First-principles data

ZnAl2O4 spinel, +3% biaxial strain parallel to (001) by MACE-MPA-0 (machine-learned potential) → V/N 10.0 Å³ per atom; vs lab value: unstrained ZnAl2O4 (Fd-3m): volume 9.46 Å³/atom (diffraction)
mercury zinc sulfide HgZn2S3 in P3m1 by Stillinger-Weber (force field) → lowest Γ-point phonon frequency excluding acoustic modes (imaginary reported as negative) 33.26 cm-1
Ni4GeSi3 in Pm, -1.5% biaxial strain parallel to (001) by DFT (PBE) → unit-cell parameter a 5.178 Å, b 3.314 Å, unit-cell edge length c 5.781 Å, crystallographic density Dx 6.555 g/cm^3, average distance from each atom to its closest neighbor 2.293 Å, shortest center-to-vertex distance in the Ni coordination polyhedron 2.272 Å
CoCu in Cmmm by EAM (force field) → V/N 11.7 Å³ per atom
ruthenium boride RuB4 in Pnnm, pressurized to 2 GPa by DFT (PBE) → unit-cell parameter a 4.745 Å, b 5.532 Å, unit-cell edge length c 3.117 Å, crystallographic density Dx 5.856 g/cm^3, average distance from each atom to its closest neighbor 1.802 Å, shortest center-to-vertex distance in the Ru coordination polyhedron 2.104 Å
Si5C3 in P-43m, +3% biaxial strain parallel to (001) by DFT (PBEsol) → calculated band gap Eg 0.00 eV
AlB2-type CrB2 by RPBE → average DOS within approximately ±0.2 eV of the Fermi level 0.643 states/eV per atom, Fermi velocity averaged over the Fermi surface 3.064 10⁵ m/s, spin polarisation in the vicinity of the Fermi level 52.69 %, highest spin moment of any atom 1.723 μ_B; vs lab value: ordered moment 0.5 μB (hexagonal C32 (AlB2-type), single crystal, for Cr, neutron scattering)
HFeSe2 in Pnnm, +4.5% biaxial strain in the (100) plane by r2SCAN+rVV10 → average DOS within approximately ±0.2 eV of the Fermi level 0.161 states/eV per atom, spin polarisation in the vicinity of the Fermi level 40.17 %, highest spin moment of any atom 0.937 μ_B
lithium gallium hafnium oxide LiGaHf2O6 in Pmm2 by DFT (PBE) (remark: doubtful: it includes the strain energy of another functional's geometry) → E_form -2.46 eV atom⁻¹
In2SeS in P-6m2 by r2SCAN+D4 → C13 11.06 GPa, C33 30.48 GPa, C44 8.35 GPa, Poisson's ratio (Voigt–Reuss–Hill average) 0.266
BaSb2 in Pa-3 by DFT (PBEsol) (remark: without LO-TO splitting) → ω_max(Γ) 199 cm-1
MgGeN2 in P21/c, +2% biaxial strain in the (010) plane, other dimensions held by PET-OMAD-S (machine-learned potential) → E_strain 9.030 meV/atom, mean in-plane stress (negative in compression) 5.654 GPa
MgZnO2 in Pmn21, +3% uniaxial strain along [001], other dimensions held by rigid-ion Morse (force field) → E_strain 4.981 meV/atom, uniaxial stress (+ tensile, − compressive) 4.556 GPa
Sb2S3, nanosheet, both in-plane lattice constants changed by -0.5% by PET-OMat-S (machine-learned potential) (remark: without LO-TO splitting) → ω_max(Γ) 284 cm-1
ZrVSi2 in P21/m by DFT (PBEsol) → V/N 15.2 Å³ per atom
magnesium zinc oxide Mg2Zn3O5 in Imm2, -1% uniaxial strain parallel to [100] by DFT (PBEsol) → hole effective mass (harmonic mean over directions) 1.162 m0, E_strain 0.473 meV/atom, uniaxial stress (+ tensile, − compressive) -1.194 GPa